Calculated properties

Sc2InGaO6 in R3 by DFT-LDA → atomic volume 11.1 Å3/atom
Zr2SiN4 in Imma, No. 74 by DFT (PBEsol) → atomic volume 11.7 Å3/atom
ordered Cd0.2Zn0.8Se in I-4m2, No. 119, ε_biax = -3% in the (100) plane by Stillinger-Weber (force field) → atomic volume 22.8 Å3/atom
Pb3ZrTi2Se9 in P-3m1, No. 164 by DFT (PBE) → atomic volume 27.6 Å3/atom
Hf5Ga3 in P63/mcm, No. 193, ε_biax = -2.4% in the (0001) plane by DFT (PBEsol) → atomic volume 18.4 Å3/atom; vs experimental value: unstrained Hf5Ga3 (P63/mcm): volume = 19.48 Å³/atom (diffraction)
Ga2AlNAs2 in I-4m2 by PET-MAD-S 1.6 (machine-learned potential) → atomic volume 18.5 Å3/atom
CuPt-ordered In2AsSb in R3m by PBE+D3 → atomic volume 32.5 Å3/atom
CuAu-I Al0.5Ga0.5As by SCAN → atomic volume 22.8 Å3/atom
δ-titanium nitride, uniaxial strain ∥ [111]: +0.75% by rev-vdW-DF2 → atomic volume 9.5 Å3/atom; vs experimental value: unstrained TiN (Fm-3m): volume = 9.49 Å³/atom (diffraction)
SnZnO2 in P4mm by PBE+D3(BJ) → atomic volume 16.8 Å3/atom
SnCdZnO3 in Imm2, No. 44 by DFT (PBEsol) → atomic volume 15.6 Å3/atom
TaNi3Cu3Ga in Pmmm, No. 47 by optB88-vdW → atomic volume 12.6 Å3/atom
GaAlP2 in R3m, at 0.5 GPa by SevenNet-l3i5 (machine-learned potential) → atomic volume 20.6 Å3/atom
LaPd3B in Pm-3m, No. 221 by LAK → atomic volume 18.0 Å3/atom; vs experimental value: volume = 15.13 Å³/atom (diffraction)
WSSe in Cm, No. 8, uniaxial strain ∥ [010]: -1.5% by PBE+D3(BJ) → atomic volume 18.5 Å3/atom
Hg2Zn5S6Te in R3m, +2% biaxial strain in the (0001) plane by SevenNet-l3i5 (machine-learned potential) → atomic volume 24.0 Å3/atom